DFT results

HSE06 hybrid DFT run on Ba2ScTaS6 (P21/c, monoclinic) finished: computed least direct gap = 1.58 eV, computed band gap with spin-orbit coupling = 1.48 eV, computed least direct gap with spin-orbit coupling = 1.48 eV
r2SCAN+rVV10 run on C20H10ClN5OS (P-1, triclinic) finished: formation energy = 0.0 eV per atom
r2SCAN+rVV10 run on Ti5Te8 (C2/m) finished: states at Fermi level with spin-orbit coupling = 0.37 per eV per atom
r2SCAN meta-GGA run on Sm3Ni6Ga2 (Im-3m, cubic) finished: volume = 16 Å³ per atom; vs experiment: volume 16.45 Å³/atom (diffraction)